Q: What does DFT-PBEsol give for D019 SnFe3 (+2.4% biaxial strain in the (0001) plane)?
A: The net spin moment is 1.69 μB/atom.
Measurements on SnFe3 (P63/mmc) find a net moment of 1.7 μB/atom (at 2 K, by SQUID magnetometry, on a single crystal).

Q: What does hybrid DFT (HSE06) give for RuAg3 (space group P-6m2) (remark: doubtful)?
A: The net spin moment is 0.35 μB/atom.